## HfO6Pb2Ti (Pmm2)
PBE results
volume: 13.9 Å³ per atom

## As2In6PSb3 (Cm)
r2SCAN results
volume: 26.2 Å³ per atom

## 4H-zinc sulfide (P63mc), +1.6% biaxial strain in the (10-10) plane
PET-OMat-S+D3(BJ) (machine-learned potential) results
volume: 19.8 Å³ per atom
experimental value: unstrained ZnS (4-layer polytype, P63mc): volume = 19.81 Å³/atom (diffraction)

## Ba6O10SiV (I-42m)
MACE-MPA-0 (machine-learned potential) results
volume: 18.1 Å³ per atom

## KTlAl2F8 (Cmmm), +1% biaxial strain in the (001) plane
PBEsol results
volume: 13.6 Å³ per atom

## GeO4Si (P-421m)
rigid-ion Morse (force field) results
volume: 8.9 Å³ per atom

## B5GaN3P3 (Amm2), at 1 GPa
GFN1-xTB (tight binding) results
volume: 13.3 Å³ per atom

## hcp silver (P63/mmc)
SCAN results
volume: 17.1 Å³ per atom
experimental value: volume = 17.81 Å³/atom (diffraction)

## AlCoCu (F-43m), +1% biaxial strain in the (111) plane
EAM (force field) results
volume: 15.4 Å³ per atom

## PbSe2Sn (R-3m), +1.2% uniaxial strain along [11-20]
PET-OMat-S (machine-learned potential) results
volume: 29.0 Å³ per atom

## AlB3N4 (Pmm2), at 3 GPa
PBE+D3(BJ) results
volume: 9.6 Å³ per atom

## AuBiBr6Cs2 (P4/mmm), at 4 GPa
PBEsol results
volume: 31.9 Å³ per atom